Measurements on MgGeN2 (Pna21) find a band gap of 4.28 eV (film, optical transmittance). MgGeN2 (R3m) was studied in PBEsol0, where its computed smallest direct gap equals 1.908 eV.
HgCl (I4/mmm) (-1% biaxial strain in the (100) plane) was studied in DFT (LDA), where its computed smallest direct gap equals 2.944 eV.